First-principles data

When Gd4Ga2O9 (space group P21/c, No. 14) is calculated with r²SCAN, the K0 is 117 GPa.

We ran r²SCAN on Ge3As4 (space group I-42m, No. 121) and found that its K0 is 51 GPa.

We ran r²SCAN on ZrPtGe (space group F-43m, No. 216) and found that its K0 is 157 GPa.

When Sr3NiO4 (space group Cmcm, No. 63) is calculated with r²SCAN+rVV10, the K0 is 103 GPa.

When CsLiMg3Bi2Se (space group Aem2) is calculated with r²SCAN+rVV10, the K0 is 23 GPa.

We ran r²SCAN+rVV10 on Mg6As3P (space group P42/nmc, No. 137) and found that its K0 is 56 GPa.

We ran r²SCAN on CaLaO2 (space group R-3m, No. 166) and found that its K0 is 121 GPa.

We ran r²SCAN+rVV10 on As2Se2S (space group P21, No. 4) and found that its K0 is 18 GPa.

When Na2LiMnF5 (space group Ima2, No. 46) is calculated with r²SCAN+U, the K0 is 51 GPa.

We ran r²SCAN on ZnSb2 (space group P21/c, No. 14) and found that its K0 is 44 GPa.

When KCu3S2 (space group R-3m, No. 166) is calculated with r²SCAN+rVV10, the K0 is 23 GPa.

We ran r²SCAN on K3Ta3O6(BO3)2 (space group P-62m) and found that its K0 is 166 GPa.

We ran r²SCAN on Zr7TiNi4 (space group Imma, No. 74) and found that its K0 is 122 GPa.

We ran r²SCAN on Mn4Co4GeSi3 (space group Pm, No. 6) and found that its K0 is 167 GPa.

We ran r²SCAN+U on CuPd3O4 (space group Pmna) and found that its K0 is 177 GPa.

When Li2CuVSe2S2 (space group Cmm2, No. 35) is calculated with r²SCAN, the K0 is 19 GPa.

When arsenopyrite-type OsAsS is calculated with r²SCAN+rVV10, the K0 is 190 GPa.

We ran r²SCAN on CoSb3 skutterudite and found that its K0 is 92 GPa. Measurements on it find a bulk modulus of 90 GPa (skutterudite, 298 K, 99% dense).

When α-CuMoO4 (space group P-1) is calculated with r²SCAN+U, the K0 is 57 GPa. Experiment gives CuMoO4 (α, P-1) a bulk modulus of 62 GPa (powder, third-order Birch-Murnaghan fit, B0' = 5.1, high-pressure XRD).

When Ta2V3Ge (space group Cmcm) is calculated with r²SCAN, the K0 is 203 GPa.

We ran r²SCAN+U on CrIr2V3O12 (space group Cmm2) and found that its K0 is 258 GPa.

We ran r²SCAN+U on PdF2-type NiF2 (space group Pa-3, No. 205) and found that its K0 is 140 GPa. In the lab, NiF2 (P42/mnm) shows a bulk modulus of 119.7 GPa (single crystal, Voigt-Reuss-Hill average of measured single-crystal constants).

When Li3In2GaTe6 (space group I-42d) is calculated with r²SCAN, the K0 is 27 GPa.

We ran r²SCAN+rVV10 on Ca6As2Se3 (space group C2/m, No. 12) and found that its K0 is 39 GPa.

We ran r²SCAN+rVV10 on Cs5SnAs3 (space group Pnma, No. 62) and found that its K0 is 17 GPa.

When Ni4GaGe3 (space group Pmc21) is calculated with r²SCAN, the K0 is 150 GPa.

We ran r²SCAN+rVV10 on AgCuHgZnBr6 (space group P2221, No. 17) and found that its K0 is 19 GPa.

We ran r²SCAN on Zn3Mn4GeN8 (space group R3m, No. 160) and found that its K0 is 162 GPa.

When Rh3Bi2 (space group R-3m, No. 166) is calculated with r²SCAN, the K0 is 131 GPa.

When BaGe2P2 (space group P42mc, No. 105) is calculated with r²SCAN+rVV10, the K0 is 57 GPa.

When NaTlGa2Te3 (space group C2/m) is calculated with r²SCAN+rVV10, the K0 is 27 GPa.

When ZrOsTe (space group F-43m, No. 216) is calculated with r²SCAN, the K0 is 161 GPa.